Simulation summary

Task: estimate the DFT-LDA result for PbSi5C6 (P3m1).
Answer: volume 11.1 Å³ per atom

Task: estimate the GGA-PBEsol result for fluorite-type CoSi$_{2}$ ((001) biaxial strain, ε = -3%).
Answer: volume 12.3 Å³ per atom
As measured, unstrained CoSi2 (Fm-3m) has a volume of 12.87 Å³/atom (diffraction).

Task: estimate the GGA-PBEsol result for rhombohedral KLiTa$_{2}$O$_{6}$ (R3, rhombohedral) (6 GPa).
Answer: volume 11.6 Å³ per atom

Q: What does PET-OMAD-S (machine-learned potential) give for hexagonal Ru$_{6}$Ge$_{2}$Si (P-6, hexagonal)?
A: The volume is 13.8 Å³ per atom.

Task: estimate the GGA-PBE result for trigonal Mg$_{4}$SeTe$_{3}$ (P3m1, trigonal) ((0001) biaxial strain, ε = +1.5%).
Answer: volume 33.0 Å³ per atom

Q: What does EAM (force field) give for orthorhombic CoAg$_{2}$Cu (Ama2, orthorhombic) (-2% uniaxial deformation along [010])?
A: The volume is 14.5 Å³ per atom.

Q: What does SevenNet-l3i5 (machine-learned potential) give for trigonal CuZnO$_{2}$ (P3m1, trigonal)?
A: The volume is 12.1 Å³ per atom.

Task: estimate the DFT-LDA result for tetragonal Ba$_{2}$ZnN$_{2}$ (I4/mmm, tetragonal) ((100) biaxial strain, ε = -2%).
Answer: volume 20.7 Å³ per atom
Experimentally, unstrained Ba2ZnN2 (I4/mmm) has a volume of 22.51 Å³/atom (diffraction).

Task: estimate the GGA-PBEsol result for hexagonal LaRu$_{3}$Si$_{2}$ (P6/mmm, hexagonal).
Answer: volume 16.3 Å³ per atom
Measurements on LaRu3Si2 (P63/m) find a volume of 16.55 Å³/atom (diffraction).

Task: estimate the GGA-PBEsol result for hexagonal Fe$_{2}$Se$_{3}$O$_{9}$ (P6$_{3}$/m, hexagonal) (remark: not the ground state).
Answer: volume 14.1 Å³ per atom
Experiment gives Fe2Se3O9 (P63/m) a volume of 14.04 Å³/atom (293 K, diffraction).

Q: What does GGA-PBEsol give for tetragonal Ba$_{2}$ZrTiO$_{6}$ (P4/mmm, tetragonal)?
A: The volume is 13.7 Å³ per atom.

Q: What does GGA-PBEsol give for HfSn5O6 (P-6)?
A: The volume is 15.9 Å³ per atom.

Task: estimate the PET-OMat-S (machine-learned potential) result for Ti2GeSi3 (C2) (-3% biaxial strain in the (001) plane).
Answer: volume 13.9 Å³ per atom

Q: What does PET-OMat-S (machine-learned potential) give for hcp Cu (P63/mmc) (-2.4% biaxial strain in the (11-20) plane)?
A: The volume is 11.6 Å³ per atom.
Experiment gives unstrained Cu (Fm-3m) a volume of 11.81 Å³/atom (diffraction).

Task: estimate the PET-MAD-S 1.6 (machine-learned potential) result for Dion–Jacobson layered perovskite CsLaNb$_{2}$O$_{7}$.
Answer: volume 15.7 Å³ per atom
Experimentally, it has a volume of 15.49 Å³/atom (296 K, diffraction).

Task: estimate the GGA-PBE result for LaIr2 (Fd-3m).
Answer: volume 19.3 Å³ per atom
In experiments on it, the volume is 18.92 Å³/atom (diffraction).

Task: estimate the PBE+D3(BJ) result for Sb2S3 (R-3m).
Answer: volume 23.6 Å³ per atom
When Sb2S3 (Pnma) is measured, the volume is 24.37 Å³/atom (diffraction).

Task: estimate the GFN1-xTB (tight binding) result for wurtzite InN (P6$_{3}$mc, hexagonal) ((0001) biaxial strain, ε = +1.2%).
Answer: volume 17.7 Å³ per atom
In the lab, unstrained InN (P63mc) shows a volume of 15.39 Å³/atom (diffraction).

Task: estimate the GGA-PBEsol result for trigonal CoCuAl$_{3}$ (P3m1, trigonal) ((11-20) biaxial strain, ε = +1%).
Answer: volume 14.0 Å³ per atom

Task: estimate the SevenNet-0 (machine-learned potential) result for hexagonal TiLi$_{2}$ (P6$_{3}$/mmc, hexagonal).
Answer: volume 16.0 Å³ per atom

Task: estimate the r²SCAN result for TiO2 (P42/nmc).
Answer: volume 9.8 Å³ per atom
Experiment gives TiO2 (P42/mnm) a volume of 10.39 Å³/atom (300 K, diffraction).

Task: estimate the GGA-PBE result for L12 CuAu$_{3}$.
Answer: volume 16.8 Å³ per atom
Experiment gives it a volume of 15.76 Å³/atom (diffraction).

Q: What does GGA-PBEsol give for MnP-type NiSi (Pnma, orthorhombic) ((001) biaxial strain, ε = -1.2%)?
A: The volume is 11.7 Å³ per atom.
In experiments on unstrained NiSi (Pnma), the volume is 12.10 Å³/atom (diffraction).

Q: What does GGA-PBEsol give for monoclinic In$_{4}$SeS$_{3}$ (Pm, monoclinic)?
A: The volume is 23.6 Å³ per atom.